Compound	Space group	Case	Method	Remark	Result	experiment
MnCoPtNi₅	Immm, No. 71	-	PET-OMat-S (machine-learned potential)	-	Voigt–Reuss–Hill shear modulus 88.23 GPa; VRH Young's modulus 227.7 GPa; Hill-averaged Poisson ratio 0.290; longitudinal wave speed cL in a polycrystal 5.300 km s⁻¹; transverse sound velocity vt of the polycrystalline aggregate 2.881 km s⁻¹; θD^el 420.8 K	-
MnTe	P63/mmc	-	WC+SOC	-	magnetization M 0.0 Bohr magnetons per atom	-
Ga₅Al₂P₂As₅	R3m, No. 160	[11̄00] axis strained by +3%, remaining dimensions unchanged	DFT (PBE)	-	calculated electronic band gap 0.4 eV	-
beta-FeP₄	C2/c, No. 15	ε_biax = -4.5% in the (001) plane	HSEsol	-	calculated electronic band gap 1.9 eV	unstrained FeP4 (monoclinic, P21/c): band gap 0.32 eV (300 K, thermal gap, twice the resistivity activation energy, resistivity vs temperature)
SbTaO₄	Pmn2₁, No. 31	-	DFT (PBEsol)	-	B0 72 GPa	-
Si₅Ge₂Sn₃	R3m, No. 160	ε_biax = -3% in the (0001) plane	DFT (PBEsol)	doubtful	near-Fermi-level density of states (DOS, window half-width ≈ 0.2 eV) 0.239 states/eV per atom; energy relative to the unstrained structure 18.80 meV atom⁻¹	-
SnGeO4	Cmmm	+2% biaxial strain in the (001) plane, other dimensions held	GLLB-SC	-	calculated minimum vertical band gap 2.007 eV	-
zinc-blende GaAs	F-43m	-	DFT (PBEsol)	without LO-TO splitting	highest-frequency Γ mode without LO–TO splitting 263 cm-1	highest zone-centre phonon 269.1 cm⁻¹ (polycrystal, 295 K, micro-Raman)
Sr₄In₂PN	Amm2, No. 38	uniaxial [100] strain of +1%	PET-OMAD-S (machine-learned potential)	-	energy relative to the unstrained structure 0.502 meV atom⁻¹; uniaxial stress (+ tensile, − compressive) 0.554 GPa	-
gupeiite (Fe₃Si)	-	-	DFT (PBEsol)	-	atomic volume 11 Å^3/atom	volume 11.34 Å³/atom (diffraction)
Nb	-	-	DFT (PBEsol)	-	near-Fermi-level density of states (DOS, window half-width ≈ 0.2 eV) 1.473 states/eV per atom; average Fermi velocity 5.758 10⁵ m/s	-
TiTa	P3m1, No. 156	-	DFT (PBEsol)	-	near-Fermi-level density of states (DOS, window half-width ≈ 0.2 eV) 1.451 states/eV per atom	-
SiGe	Imm2, No. 44	-	GFN1-xTB (tight binding)	-	atomic volume 23 Å^3/atom	-
MgCdCo₄O₆	P3m1, No. 156	ε_biax = +1.5% in the (0001) plane	PET-OMat-S (machine-learned potential)	-	atomic volume 13 Å^3/atom	-
SnCSi₂O₈	C2, No. 5	+3% biaxial strain parallel to (010), zero out-of-plane strain	HSE06@PBE	-	calculated electronic band gap 4.7 eV	-
MgBi	P-6m2	+1% biaxial strain in the (0001) plane	DFT (PBEsol)	-	lattice strain perpendicular to the (0001) planes -0.787 %	-
Ga₆AlN₃As₄	R3m, No. 160	-	DFT (PBEsol)	-	a-axis lattice constant 3.657 Å; c 63.62 Å; density 5.319 g/cm³; mean distance to the closest neighbouring atom 2.158 Å; shortest bond length from N to its first coordination sphere 1.928 Å; longest N–neighbour distance in the first coordination sphere 2.180 Å	-
MgZnSe₂	R3̄m, No. 166	-	DFT (PBE)	doubtful: the cell is unstable against strain in DFT	B0 66 GPa	-
Na2Pb2Cl3I3	P-4m2	-	DFT (PBE)	doubtful	electron band mass 0.34 m0	-
MgCdHF₃	Cmcm, No. 63	-	DFT (PBEsol)	-	electron band mass 1.03 m0	-
TiWAl₆	P4/mmm, No. 123	-	DFT (PBE)	-	lowest ω_opt(Γ) (< 0 if imaginary) 127.6 cm-1	-
zinc-blende GaP	F-43m	-	HSE06@PBE	-	calculated electronic band gap 2.3 eV	band gap 2.24 eV (p-type)
Hg₆S₃Se₂Te	Cm, No. 8	-	PET-OMAD-S (machine-learned potential)	without LO-TO splitting	highest-frequency Γ mode without LO–TO splitting 261 cm-1	-
Co₂GeSi	P2₁, No. 4	uniaxial [100] strain of -0.75%	r2SCAN meta-GGA	-	longest Ge–neighbour distance in the first coordination sphere 2.816 Å; ⟨ε⊥⟩ 0.228 %	-
Sr₂TiSnO₆	I4/m, No. 87	ε_biax = -1.5% in the (100) plane	optB88-vdW	doubtful	direction-averaged hole mass mh (harmonic mean) 1.767 m0	-
Cu₃In	Pm3̄m, No. 221	cell parameters taken from Cu₃Ge	DFT (PBE)	-	B0 186 GPa	-
AuAlI4	R-3m	-	PBE+D3	-	E_f -0.4 eV/atom	-
Tb₆Cr₁₆GeSi₆	Fm3̄m, No. 225	-	DFT (PBE)	-	E_f -0.1 eV/atom	-
CaSO₄	F4̄3m, No. 216	external pressure of 2 GPa	DFT (PBEsol)	-	electron band mass 0.71 m0	-
Sn₂PtS₅Se	P3m1, No. 156	uniaxial [0001] strain of -0.5%	PBE+D3(BJ)	-	atomic volume 21 Å^3/atom	-
Nb₃Ru₂Al₇	Fmmm, No. 69	ε_biax = -1.5% in the (100) plane	r2SCAN meta-GGA	-	a-axis lattice constant 5.528 Å; length of lattice vector b 8.070 Å; c 16.29 Å; density 6.122 g/cm³; mean distance to the closest neighbouring atom 2.689 Å; shortest bond length from Al to its first coordination sphere 2.694 Å	-
SnSi₃C₄	P4̄3m, No. 215	uniaxial [111] strain of -0.8%	DFT-LDA	without LO-TO splitting	highest-frequency Γ mode without LO–TO splitting 806 cm-1	-